Calculated properties

When La5NS4 (space group I4/mmm) is calculated with r2SCAN, the V/N is 24.3 Å3/atom. When Ti4NiPt (space group P4/mmm) is calculated with PET-OMat-S (machine-learned potential), the V/N is 15.4 Å3/atom. When VWSn (space group I4/mmm) is calculated with PET-OMat-S (machine-learned potential), the V/N is 18.3 Å3/atom. We ran SG4 on LiCa5Zn5Sn (space group Imm2) and found that its V/N is 22.8 Å3/atom. We ran MACE-MPA-0 (machine-learned potential) on La3CoBi (space group I4/mcm) (remark: doubtful) and found that its V/N is 29.8 Å3/atom. We ran MACE-MPA-0 (machine-learned potential) on PdInPb (space group Ima2) and found that its V/N is 22.6 Å3/atom. We ran PET-OMAD-S (machine-learned potential) on TiZr8 (space group P6/mmm) and found that its V/N is 21.5 Å3/atom. When Sc4Ni3In (space group C2/m) is calculated with MACE-MPA-0 (machine-learned potential), the V/N is 17.6 Å3/atom. We ran PBEsol on MgHg4STe2Se2 (space group Pm) and found that its V/N is 30.0 Å3/atom. When ordered Sn0.75Si0.25O2 (space group P3m1) is calculated with rigid-ion Morse (force field), the V/N is 25.6 Å3/atom. When Ca2Ag (space group P-62m) is calculated with PET-OMat-S (machine-learned potential), the V/N is 31.0 Å3/atom. We ran HSE06 on MgHgZn2Te4 (space group Fmm2) and found that its V/N is 31.6 Å3/atom. When BaAuO2 (space group R-3m) is calculated with r2SCAN, the V/N is 23.2 Å3/atom. We ran r2SCAN on GdTi2Ir2 (space group Fmmm) and found that its V/N is 19.3 Å3/atom. In experiments on TaN (P-6m2), the volume is 10.78 Å³/atom (diffraction). When θ-TaN is calculated with r2SCAN, the V/N is 10.8 Å3/atom. As measured, BaTiO3 (R3m) has a volume of 12.83 Å³/atom (diffraction). When BaTiO3 (space group C2/m) is calculated with r2SCAN, the V/N is 16.4 Å3/atom. When TaPtIn (space group F-43m) is calculated with PET-OMat-S (machine-learned potential), the V/N is 20.5 Å3/atom. When TiSiC2 (space group P3m1) is calculated with PBEsol, the V/N is 11.5 Å3/atom. When Ta2MoPt5 (space group Cmmm) is calculated with PBEsol, the V/N is 15.4 Å3/atom. We ran PBEsol on Hf3Pd2Al3 (space group P-62m) and found that its V/N is 18.0 Å3/atom. We ran HSE06 on CaGa2AsPO7 (space group R3) and found that its V/N is 15.1 Å3/atom. Experiment gives AgAlS2 (I-42d) a volume of 20.80 Å³/atom (diffraction). We ran PBEsol on chalcopyrite AgAlS2 and found that its V/N is 20.7 Å3/atom. We ran PBEsol on HfTiCrSi2 (space group Cmmm) and found that its V/N is 14.8 Å3/atom. When CaAu2GaAl (space group P4/nmm) is calculated with PBEsol, the V/N is 19.8 Å3/atom. We ran rigid-ion Morse (force field) on ZrSnO4 (space group Pmma) and found that its V/N is 12.4 Å3/atom. We ran PET-MAD-S 1.6 (machine-learned potential) on Si3CN4 (space group Pm) and found that its V/N is 10.6 Å3/atom. When Zr2AlC (space group Cmcm) is calculated with PBEsol, the V/N is 17.0 Å3/atom. When ZrTe (Pnma) is measured, the volume is 24.20 Å³/atom (293 K, diffraction). We ran r2SCAN on MnP-type ZrTe and found that its V/N is 24.8 Å3/atom. We ran PET-MAD-S 1.6+D3(BJ) (machine-learned potential) on Zn2Sn2As3Sb (space group P1) and found that its V/N is 26.3 Å3/atom. We ran LDA on SrCaY4O8 (space group Amm2) and found that its V/N is 13.8 Å3/atom. When BaRu2BP (space group I4mm) is calculated with PBEsol, the V/N is 18.2 Å3/atom. We ran rSCAN on BaSr2CaSb2O (space group I4mm) and found that its V/N is 31.4 Å3/atom.